## rhombohedral magnesium zinc oxide (Mg4Zn3O7) (R3m)
MACE-MPA-0 (machine-learned potential) results
formation energy per atom: -2.2 eV atom⁻¹

## zinc-blende GaN (F-43m)
PET-OMat-S (machine-learned potential) results
Vickers hardness (empirical model): 16.01 GPa
speed of sound (longitudinal, polycrystalline): 7.204 km/s
transverse acoustic velocity v_T in polycrystalline form: 4.235 km/s
Debye temperature Θ_D from the average sound velocity: 614.6 K
measured: Knoop hardness 1830 kgf/mm² (zincblende); GaN (P63mc): longitudinal speed of sound 7.8 km/s (from the single-crystal elastic constants), transverse speed of sound 4.44 km/s (from the single-crystal elastic constants); GaN (wurtzite, P63mc): Debye temperature 600 K

## orthorhombic aluminum indium nitride (Al2InN3) (Cmc2_1), biaxial ε_∥ = -1.5%, (001) plane
DFT-PBE results
wavenumber of the lowest-lying optical phonon at the Brillouin zone centre (negative if imaginary): 125.3 cm⁻¹

## SnPb2Se2Te (P3m1)
rev-vdW-DF2 results
calculated direct band gap: 0.221 eV

## orthorhombic scandium yttrium nitride (Sc2YN3) (Immm)
DFT-PBE results
remark: without LO-TO splitting
maximum zone-center phonon frequency (no LO-TO splitting): 534 cm⁻¹

## rhombohedral ordered In0.5Al0.5Bi (R3m), using the InAlSb2 cell parameters
DFT-PBEsol results
bulk elastic modulus: 58 GPa

## monoclinic C2SiTa (Pm)
revPBE results
N(E) within ~0.4 eV of E_F: 0.342 states/eV per atom

## Li3WBr6 (Fm-3m)
PET-MAD-S 1.6 (machine-learned potential) results
formation energy per atom: -0.9 eV atom⁻¹

## monoclinic ordered Ge2.5Si0.5N4 (Pm)
DFT-PBEsol results
calculated direct band gap: 2.470 eV

## tetragonal ordered Ge0.2Si0.8C (I-4m2)
GFN1-xTB (tight binding) results
C33: 319.5 GPa
C44: 167.4 GPa
Poisson's ratio ν_H in the Hill approximation: 0.226
Vickers hardness (empirical model): 19.89 GPa
speed of sound (longitudinal, polycrystalline): 10.24 km/s
transverse acoustic velocity v_T in polycrystalline form: 6.091 km/s

## WC-type NbN (P-6m2), +0.5% biaxial strain in the (0001) plane
LDA+SOC results
N(E) within ~0.2 eV of E_F: 0.124 states/eV per atom

## hexagonal zinc sulphide (P6_422)
DFT-PBEsol results
atomic volume: 17 Å3/atom
measured: ZnS (4-layer polytype, P63mc): volume 19.81 Å³/atom (diffraction)